First-principles data

| crystal | symmetry | system | lab value | theory | remark | calculated bandgap [eV] |
|---|---|---|---|---|---|---|
| Mn2Pd8Ga intermetallic | C2/m, #12 | - | - | BEEF-vdW | not the ground state | 0.00 |
| C18H4F4N4S4 | P-1 | at 2 GPa | - | r2SCAN+D3(BJ) | - | 1.12 |
| Cu1 F2 O3 W1 | P2_1/m, #11 | pressure: 4 GPa | - | HSE | - | 4.28 |
| CaIrGaSn intermetallic | Cmc2_1, #36 | - | - | HSE | - | 0.00 |
| Ge6 Pb1 Si5 | C222, #21 | - | - | DFT-LDA | - | 0.15 |
| HfS | I41md | - | - | HSE | doubtful | 0.36 |
| ordered Rb0.5K0.5C | Cc, #9 | - | - | HSE | - | 4.73 |
| Ni3AuS (nickel gold sulfide) | Pm-3m, #221 | - | - | SOGGA | - | 0.00 |
| anatase TiO2 | I41/amd | +2% biaxial strain in the (001) plane | unstrained TiO2 (anatase, I41/amd): band gap 3.2 eV (bulk) | PBEsol+U | - | 2.29 |
| Mg2LaBiO6 | R3 | R3 order with 50% unlike pairs | - | r²SCAN | - | 0.85 |
| Ca2 Mg1 O7 Si2 | P-42_1m, #113 | - | optical gap 7.0 eV (roughly, between 10 K and room temperature, from the excitation spectra of Eu²⁺) | WC | - | 4.50 |
| Ge1 S1 | P2_1/m, #11 | - | Ge1 S1 (Pnma): band gap 1.65 eV | M06-2X | - | 2.25 |
| V2GaC (vanadium gallium carbide) | P6_3/mmc, #194 | under biaxial strain of +2% in the (0001) plane | - | r²SCAN | - | 0.00 |
| Mg2Zn2SiGeO8 | Cm | at 16 GPa | - | HSE06@PBE | - | 4.21 |
| Pt2 S1 Se5 Ta1 | P3m1, #156 | - | - | HSE | - | 0.00 |
| K2MgCoH6 | P-3m1 | at 7.5 GPa | - | AM05 | - | 0.00 |
| Ca4AgAu2Bi intermetallic | R-3m, #166 | - | - | HSE | - | 0.00 |
| MnPt3 intermetallic | P6_3/mmc, #194 | - | - | PBEsol+DMFT | - | 0.00 |
| ScCoGa5 | P4/mmm | - | - | BEEF-vdW | - | 0.00 |
| MnCu14Sn intermetallic | P4/mmm, #123 | - | - | PBEsol+DMFT | - | 0.00 |
| C4 F6 | R-3m, #166 | pressure: 4.5 GPa | - | r2SCANh | - | 7.11 |
| 3R-AgGaO2 | - | under biaxial strain of +1.5% in the (0001) plane | unstrained AgGaO2 (R-3m): optical gap 2.38 eV (optical onset) | GGA-PBEsol | - | 0.63 |
| stannite Cu2ZnSiTe4 | I-42m | +1.6% biaxial strain in the (001) plane | unstrained Cu2ZnSiTe4 (tetragonal, I-42m): band gap 1.47 eV | PBEsol+U | - | 0.42 |
| AlNbO4 (aluminum niobium oxide) | P2_12_12, #18 | - | - | evGW0@r2SCAN | - | 4.13 |